Simulation summary

We ran optB86b-vdW on orthorhombic CaGeI4 (space group Pmma) and found that its volume per atom is 37.9 Å³ per atom. When monoclinic mercury titanate (space group C2/m) is calculated with r²SCAN, the volume per atom is 13.8 Å³ per atom. When Cs4SnSiP4 (space group C2) is calculated with r2SCAN+rVV10, the theoretical density is 3.89 g/cm^3 and the cohesion energy is 3.13 eV atom⁻¹. When cubic Li2CaSi (space group Fm-3m) is calculated with r²SCAN, the theoretical density is 1.93 g/cm^3, the formation energy ΔEcp relative to the most competing phases is 16 meV/atom and the cohesion energy is 2.85 eV atom⁻¹. As measured, BiTaO4 (phase not stated) has a band gap of 2.7 eV. We ran HSE06 on BiTaO4 (space group C2/c) and found that its calculated E_gap is 4.25 eV. We ran r²SCAN on orthorhombic ZnBe2S3 (space group Cmc21) and found that its theoretical density is 3.11 g/cm^3, its formation energy ΔEcp relative to the most competing phases is 14 meV/atom and its cohesion energy is 4.12 eV atom⁻¹. Measurements on Mo2SbS2 (P21/m) find a volume of 18.68 Å³/atom (diffraction). We ran r2SCAN+rVV10 on Mo2SbS2 (space group P21/m) and found that its volume per atom is 18.9 Å³ per atom. As measured, Sn2Ta2O7 (Fd-3m) has a volume of 13.04 Å³/atom (diffraction). When monoclinic Sn2Ta2O7 (space group Cc) is calculated with r²SCAN, the volume per atom is 13.9 Å³ per atom. When monoclinic CrTi2Te4 (space group C2/m) is calculated with r2SCAN+rVV10, the volume per atom is 24.8 Å³ per atom. When hexagonal NaHfSe2 (space group P63/mmc) is calculated with r2SCAN+rVV10 (remark: the magnetic order is undecided), the magnetic moment per atom is 0.22 μB per atom. In experiments on NaBiO2 (C2/c), the volume is 15.60 Å³/atom (diffraction). When rhombohedral NaBiO2 (space group R-3m) is calculated with r²SCAN, the volume per atom is 15.0 Å³ per atom. We ran r2SCAN, harmonic on delafossite copper(I) gallium oxide (space group R-3m) and found that its ratio of the frequencies just above and just below the lowest phonon gap in r2SCAN (1 for a gapless spectrum) is 1.11, its upper limit of the r2SCAN phonon spectrum is 767 1/cm and its min ω_opt(Γ) (r2SCAN, < 0 if imaginary) is 133 1/cm. We ran DD-RSH-CAM with spin-orbit coupling on Na2Li2AgCl5 (space group Immm) and found that its calculated minimum direct energy gap less the fundamental gap with the dielectric-dependent range-separated hybrid DD-RSH-CAM is 0.59 eV. Experimentally, GaS (P63/mmc) has a refractive index of 2.715 (at 633 nm). When rhombohedral gallium monosulfide (space group R-3m) is calculated with an independent-particle absorption spectrum (r2SCAN+rVV10, shifted to HSE06's gap), the birefringence at 589 nm is 0.017, the 589 nm refractive index is 2.62 and the calculated energy of the absorption threshold above the fundamental gap is 0.37 eV. When CsInO2 (space group I-42d) is calculated with r²SCAN, the magnetic moment per atom is 0.00 μB per atom. We ran r2SCAN+rVV10 on triclinic BaY2Si2O7F2 (space group P-1) and found that its magnetic moment per atom is 0.00 μB per atom. Experimentally, HfV2 (Laves C15, Fd-3m) has a density of 9.3 g/cm³. We ran r²SCAN on HfV2 (space group I41/amd) and found that its theoretical density is 9.26 g/cm^3, its formation energy ΔEcp relative to the most competing phases is 29 meV/atom, its cohesion energy is 5.21 eV atom⁻¹ and its density of states at the Fermi energy is 1.24 per eV per atom. We ran r2SCAN+rVV10 on TaHg2In3Se2 (space group P-6m2) and found that its solar absorptance of a flat surface is 29 %, its −Re(ε)/Im(ε) at a wavelength of 633 nm is 0.43, its reflectance at 633 nm is 72 %, its visible light transmittance of a film 10 nm thick is 19 % and its 633 nm reflectivity contrast between light polarizations is 0 points. When NaLiTe (space group P-6m2) is calculated with r2SCAN+rVV10, the theoretical density is 3.27 g/cm^3, the formation energy ΔEcp relative to the most competing phases is 134 meV/atom and the cohesion energy is 2.78 eV atom⁻¹. We ran GGA-PBE on orthorhombic ReAl6 (space group Cmcm) and found that its magnetic moment per atom is 0.00 μB per atom. When Li9Ag3Sb4 (space group P-43m) is calculated with r2SCAN, averaged at 300 K, the mean hole effective mass mh* is 0.29 mₑ. We ran r²SCAN on ZrTi4Tc3 (space group P4/mmm) (remark: the magnetic order is undecided) and found that its magnetic moment per atom is 0.28 μB per atom. We ran r2SCAN+rVV10 on tetragonal K2TlTe6 (space group I4/mmm) and found that its volume per atom is 37.0 Å³ per atom. In experiments on LiReO4 (P-1), the volume is 14.47 Å³/atom (diffraction). When tetragonal lithium rhenate(VII) (space group P-421m) is calculated with r²SCAN, the volume per atom is 10.8 Å³ per atom. When GaHf2AsTe2 (space group P-4m2) is calculated with r²SCAN, the electrical resistivity due to phonon scattering at room temperature in the direction of highest conductivity, calculated with r²SCAN is 51.46 micro-ohm cm, the r2SCAN electrical resistivity anisotropy ratio (max/min) is 2.39, the electrical resistivity due to phonon scattering at 77 K, calculated with Ziman's formula and the r2SCAN functional is 10.74 micro-ohm cm, the temperature coefficient of resistivity (TCR) due to electron-phonon scattering at room temperature, calculated with r2SCAN is 0.356 % per K, the Drude momentum relaxation time at room temperature calculated with r²SCAN is 34.0 fs and the Drude plasma frequency calculated with r2SCAN is 1.50 eV. When NaPbP (space group P63mc) is calculated with HSE06, the calculated direct gap Eg^dir is 1.02 eV. When orthorhombic Na2PtS2 (space group Cmc21) is calculated with HSE06, the calculated direct gap Eg^dir is 2.82 eV, the theoretical density is 5.02 g/cm^3 and the formation energy ΔEcp relative to the most competing phases is -41 meV/atom. Experimentally, Ca2GeO4 (I4/mmm) has a density of 4.42 g/cm³ (K2NiF4 type, 298 K, X-ray density, X-ray powder diffraction). We ran r²SCAN on K2NiF4-type Ca2GeO4 (space group I4/mmm) and found that its theoretical density is 4.42 g/cm^3, its formation energy ΔEcp relative to the most competing phases is 99 meV/atom and its cohesion energy is 5.48 eV atom⁻¹. We ran r2SCAN+rVV10 on orthorhombic Rb2SnBi2 (space group Ibam) and found that its magnetic moment per atom is 0.00 μB per atom. When orthorhombic MoNiB2 (space group Pnma) is calculated with r²SCAN, the volume per atom is 9.1 Å³ per atom. We ran r²SCAN on Cs2NaAlP2 (space group Ibam) and found that its max. Brillouin FOM (n⁷p²/ρv) is 436.4 10⁻⁹ m² s/kg, its pressure derivative of the average refractive index (dn/dP) is 24.59 10⁻³ per GPa, its maximum stress-optic coefficient is 17.01 per TPa and its maximum acousto-optic figure of merit M2 for longitudinal waves is 42.9 10⁻¹⁵ s³/kg. Experimentally, MoAlB (Cmcm) has a formation enthalpy of -132 kJ/mol (layered orthorhombic MoAlB, ceramic, 298 K, thermal analysis and calorimetry with literature data for MoB and Al). We ran r²SCAN on MoAlB MAB phase (space group Cmcm) and found that its heat of formation is -0.48 eV atom⁻¹.